{"formula": "KGa2Ge", "sg": "P4/nmm", "xc": "r2SCAN+rVV10", "ρ_calc [g/cc]": 4.58, "E_hull (compound itself excluded from the hull) [meV/atom]": 31, "crystal binding energy relative to isolated atoms [eV atom⁻¹]": 2.97, "total density of states (TDOS) at E_F [per eV per atom]": 0.24}
{"formula": "Sn3O4", "sg": "P21/c", "xc": "r2SCAN+rVV10", "volume [A^3/atom]": 16.1}
{"formula": "triclinic Nb₂Mo₂Co₃NiSi₄", "sg": "P1", "xc": "r2SCAN", "magnetic moment [μ_B/atom]": 0.00}
{"formula": "monoclinic Ta₂SiO₇", "sg": "C2/c", "xc": "r2SCAN", "magnetic moment [μ_B/atom]": 0.00}
{"formula": "monoclinic Cu₂Mg₁₀Zn₁₃Te₂₄", "sg": "Pm", "xc": "r2SCAN", "r2SCAN high-frequency relative permittivity": 6.66}
{"formula": "orthorhombic Be₆BPO₄N₄", "sg": "Pmn2₁", "xc": "r2SCAN+rVV10", "bulk modulus K [GPa]": 251}
{"formula": "ZnGaAlGeN4", "sg": "P21", "xc": "r2SCAN", "ρ_calc [g/cc]": 5.41, "E_hull (compound itself excluded from the hull) [meV/atom]": 32, "crystal binding energy relative to isolated atoms [eV atom⁻¹]": 4.57}
{"formula": "rhombohedral BaNi₄O₈", "sg": "R-3m", "xc": "HSE06", "calculated energy band gap [eV]": 1.65}
{"formula": "triclinic GdIn₃₁O₄₈", "sg": "P1", "xc": "r2SCAN", "bulk modulus K [GPa]": 158}
{"formula": "tetragonal Th₆Pt₄Sn₃", "sg": "I4/mcm", "xc": "r2SCAN", "rigidity modulus [GPa]": 36, "E [GPa]": 94}
{"formula": "cubic Zn₈B₁₂O₂₅", "sg": "P-43m", "xc": "r2SCAN+rVV10", "bulk modulus K [GPa]": 170}
{"formula": "La2AlO3N", "sg": "I4mm", "xc": "r2SCAN", "magnetic moment [μ_B/atom]": 0.00}
{"formula": "MnGeO3(SO4)", "sg": "P-3", "xc": "r2SCAN+rVV10", "maximum magnetic moment on an individual atom [μ_B]": 2.50, "J_s [T]": 0.00, "magnetic energy difference ΔE = E_other − E_FM (lowest-energy other order) [meV per magnetic atom]": -3}
{"formula": "Ca7Ag24CuF48", "sg": "Cm", "xc": "r2SCAN", "magnetic moment [μ_B/atom]": 0.09}
{"formula": "monoclinic SbAsTeSeS", "sg": "P2₁/c", "xc": "HSE06+D3", "calculated energy band gap [eV]": 1.23}
{"formula": "monoclinic Mg₂As₂O₇", "sg": "C2/c", "xc": "r2SCAN", "volume [A^3/atom]": 11.8, "expt.": "Mg2As2O7 (C2/m): volume 11.77 Å³/atom (diffraction)"}
{"formula": "cubic CoBe₄Al", "sg": "F-43m", "xc": "r2SCAN", "volume [A^3/atom]": 8.7}
{"formula": "Pt4Ge8P", "sg": "Pm-3m", "xc": "r2SCAN", "magnetic moment [μ_B/atom]": 0.00}
{"formula": "monoclinic Hf₂Ta₄Rh₅Ir₂Sb₇", "sg": "C2", "case": "(11-2)-oriented surface", "xc": "r2SCAN", "remark": "may be polar", "surface formation energy [J/m2]": 1.78}
{"formula": "rhombohedral LiIrPd₃Zn₃", "sg": "R-3m", "case": "(01-12)-oriented surface", "xc": "r2SCAN", "surface formation energy [J/m2]": 1.75}
{"formula": "In2SbAs", "sg": "Pna21", "xc": "r2SCAN+rVV10", "volume [A^3/atom]": 31.9}
{"formula": "cubic KWO₃", "sg": "Pn-3", "case": "(100)-oriented surface", "xc": "r2SCAN+rVV10", "remark": "perhaps lowered by a distortion", "surface formation energy [J/m2]": 0.90}
{"formula": "Ba9Sn11O30", "sg": "P1", "xc": "HSE06", "calculated energy band gap [eV]": 1.95}
{"formula": "orthorhombic LaPt", "sg": "Cmcm", "xc": "r2SCAN", "bulk modulus K [GPa]": 90}